Simulation summary

PET-MAD-S 1.6 (machine-learned potential) gives CdTiO3 [Pnma] a highest Γ-point phonon frequency of the simulation cell of 770.2 cm^-1.
r²SCAN predicts that CaAg2Se2 [P-3m1, #164] (remark: doubtful) has a mean high-frequency relative permittivity of 7.257 and an isotropically averaged refractive index n(λ → ∞) of 2.694.
mBJ gives BeZnSe2 [Pmn21, #31] a calculated bandgap energy of 3.42 eV.
MACE-MPA-0+D3(BJ) (machine-learned potential) gives BiSb3P4Se4 [P1] (remark: without LO-TO splitting) a maximum zone-center phonon frequency (no LO-TO splitting) of 326 cm^-1.
PBEsol predicts that Mg6HgO7 [R-3m, #166] has a mean high-frequency relative permittivity of 4.125 and an isotropically averaged refractive index n(λ → ∞) of 2.031.
r²SCAN gives NbCuIn2 [P4/mmm] a volume of 18.0 Å³ per atom.
r²SCAN predicts that CsK2Co3Se6 [C2/m, #12] has a heat of formation of -0.66 eV atom⁻¹.
r2SCAN+rVV10 gives SrLi2GeS2Se2 [C2, #5] an effective mass of electrons of 0.41 m_0.
HISS predicts that Ta2W2Cu [I4/mmm, #139] has a lowest zone-center optical phonon frequency (negative if imaginary) of 102.4 cm^-1.
PET-OMat-S (machine-learned potential) gives Zr5In [Cmmm] a modulus of rigidity (Hill average) of 27.83 GPa, an E_VRH of 75.27 GPa, a VRH Poisson's ratio of 0.352, an isotropic aggregate V_P of 4.202 km s⁻¹, a S-wave velocity of the polycrystalline material of 2.006 km s⁻¹ and a θ_D from the mean sound velocity of 236.7 K.
LDA predicts that CsLiHgF6 [P312] has a heat of formation of -2.02 eV atom⁻¹.
rVV10 predicts that PS [C2/c] (at 2 GPa) has a calculated bandgap energy of 1.56 eV.
PBEsol gives brownmillerite-type Sr2In2O5 (under uniaxial strain of +1% in the [001] direction) a volume of 15.5 Å³ per atom. Experiment gives unstrained Sr2In2O5 (Ima2) a volume of 15.46 Å³/atom (diffraction).
PET-OMAD-S (machine-learned potential) gives CuAl2BiSe2 [I-4m2, #119] a K_0 of 58 GPa.
PBEsol predicts that K2CaIBr3 [Cm, #8] has a lowest zone-center optical phonon frequency (negative if imaginary) of 40.39 cm^-1, a mean high-frequency relative permittivity of 3.157 and an isotropically averaged refractive index n(λ → ∞) of 1.777.
PBEsol gives MgGeAs2 [I-42d] a K_0 of 57 GPa.
HSE06 gives Cu2ZnSnSeTe3 [Cm] (+3% biaxial strain in the (001) plane, other dimensions held) an elastic strain energy of 16.02 meV atom⁻¹ and a mean in-plane stress (negative in compression) of 2.902 GPa.
HSE06 predicts that AlSiP [R3m] has a calculated min. direct gap of 2.608 eV.
r²SCAN predicts that ZrAuAl2 [P4/mmm] has a volume of 17.4 Å³ per atom.
PBEsol predicts that CsAuCl6 [R-3, #148] has a calculated min. direct gap of 1.247 eV.
PBEsol predicts that Zr2Au3Ag [P4mm, #99] has an elastic stiffness c33 of 271.5 GPa, an elastic stiffness c44 of 64.39 GPa, an intraband plasma frequency ω_p (isotropic average) of 2.025 eV, an in-plane Drude plasma frequency of 2.174 eV, an ω_p ∥ c of 1.688 eV and an orientationally averaged ρλ figure of merit of 33.73 10⁻¹⁶ Ω m².
HSE06 gives PdAuIn2 [P4/mmm, #123] (pressurized to 10 GPa) a lowest zone-center optical phonon frequency (negative if imaginary) of 72.95 cm^-1.
MS-PBEl gives Heusler MgNi2In a calculated bandgap energy of 0.00 eV.
PET-OMAD-S (machine-learned potential) predicts that VWSb4 [Cm] (remark: without LO-TO splitting) has a maximum zone-center phonon frequency (no LO-TO splitting) of 270 cm^-1.